DFT results

Calculations on RbNiCl3 in P63/mmc (-3% biaxial strain in the (0001) plane) with HSE06 hybrid DFT yield a highest spin moment of any atom of 1.620 μ_B. Experiment gives unstrained RbNiCl3 (P63/mmc) an ordered moment of 1.2 μB (for Ni, neutron diffraction). With LAK, we obtain for TiS2 in P63mc a calculated Eg of 0.27 eV. Measurements on TiS2 (P-3m1) find a band gap of 0.2 eV (approximate, degenerate semiconductor). With DFT (PBEsol), we obtain for CaMgNH in C2 an electron effective mass m* of 0.99 m_e. With PBE+D3(BJ), we obtain for ordered MoS0.25Se1.75 in P3m1 (-1.6% biaxial strain in the (0001) plane) a strain along the (0001) plane normal of 0.663 %. With DFT (PBE), we obtain for Li2PbNb2O7 in I4/mmm a density ρ of 5.887 g/cm^3, an avg. NN distance rNN of 2.052 Å, a lattice constant a of 3.992 Å, a unit-cell parameter c of 18.37 Å and an avg. NN distance at the Pb site (12 neighbors) of 2.819 Å. Calculations on B3 MgSe with r2SCAN meta-GGA (remark: without LO-TO splitting) yield a maximum zone-center phonon frequency (no LO-TO splitting) of 274 cm^-1. With r2SCAN meta-GGA, we obtain for ScInO3 in R3c a lowest zone-centre optic mode frequency (negative when imaginary) of 145.3 cm^-1. With WC, we obtain for EuGe2-type CaSi2 in P-3m1 (-0.75% biaxial strain in the (11-20) plane) a DOS within ~0.2 eV of EF of 0.200 states/eV per atom and a mean magnitude of the group velocity on the Fermi surface of 6.458 10⁵ m/s.